According to DFT-PBE, O₆TeW (P4/mmm, tetragonal) has a volume of 14.0 Å³/atom. At the r2SCAN+rVV10 level, Mg3GeO4 (Cm) shows a theoretical minimum vertical band gap of 2.929 eV. At the PET-OMat-S (machine-learned potential) level, PtTiSi2 (Pmn21) (remark: without LO-TO splitting) shows a highest optical phonon frequency at Γ of 380 cm⁻¹. At the DFT-r2SCAN level, Fe3Co2Ni (P4/mmm) (+3% uniaxial strain along [001]) (remark: doubtful: the average over energy may be far from the value at the Fermi level itself, and can even change the other way) shows an electronic density of states near the Fermi level (within about 0.2 eV) of 0.806 states/eV per atom and a spin polarization near the Fermi level of -67.52 %. At the SevenNet-l3i5 (machine-learned potential) level, NSTa (C2/m, monoclinic) (remark: doubtful: it relaxed to a cell whose proportions differ from the given one's by over 8%; without LO-TO splitting) shows a highest optical phonon frequency at Γ of 789 cm⁻¹. According to DFT-PBE, ZrTiN2 (P4/mmm) (-1.2% biaxial strain in the (001) plane) has an electronic density of states near the Fermi level (within about 0.2 eV) of 0.422 states/eV per atom, a mean Fermi velocity ⟨v_F⟩ of 7.086 10⁵ m/s, an E_strain of 6.025 meV per atom and a direction-averaged in-plane stress σ_ip (positive for tension) of -7.384 GPa. According to DFT-r2SCAN, AlSb (R-3m, rhombohedral) (under 4 GPa pressure) (remark: without LO-TO splitting) has a highest optical phonon frequency at Γ of 206 cm⁻¹. As measured, AlSb (F-43m) at ambient pressure has a highest zone-centre phonon of 319 cm⁻¹ (infrared reststrahlen reflectivity). At the DFT-PBE level, a sheet of PtSSe₃Zr (remark: doubtful) shows an ionization potential of 5.38 eV.